According to r2SCAN meta-GGA, orthorhombic Ag₂Se (silver(I) selenide) in Cmcm has a calculated lowest direct bandgap of 0.905 eV. In experiments on Ag2Se (P212121), the band gap is 0.07 eV (approximate). At the r2SCAN meta-GGA level, orthorhombic CsInZnSe₂ in Cmme shows a calculated lowest direct bandgap of 0.407 eV. According to evGW@r²SCAN, orthorhombic BeZnSeTe in Pmm2 has a calculated lowest direct bandgap of 2.882 eV. According to HSE06 hybrid DFT, PdSnSe4 in C2/m (started as P-1) has a calculated lowest direct bandgap of 0.905 eV. At the r2SCAN meta-GGA level, monoclinic C₄H₄N₈O₂ in P2₁/c shows a calculated lowest direct bandgap of 2.618 eV. According to DD-RSH-CAM, orthorhombic SnO₂ (stannic oxide) in Ama2 has a calculated lowest direct bandgap of 6.169 eV and a median of the optical transition energies of 12.50 eV. In the lab, SnO2 (P42/mnm) shows a band gap of 3.5 eV (n-type electrode). According to HSE06 hybrid DFT, stannite copper cadmium germanium selenide ((100) in-plane biaxial strain of -1.5%) has a calculated lowest direct bandgap of 0.932 eV, a strain energy per atom of 2.185 meV/atom and a ⟨σ∥⟩ (tension positive) of -0.991 GPa. Experimentally, unstrained Cu2CdGeSe4 (I-42m) has a band gap of 1.29 eV (300 K). According to HISS+SOC, C13H9BrN2O2Te in P21/c has a calculated lowest direct bandgap of 2.328 eV.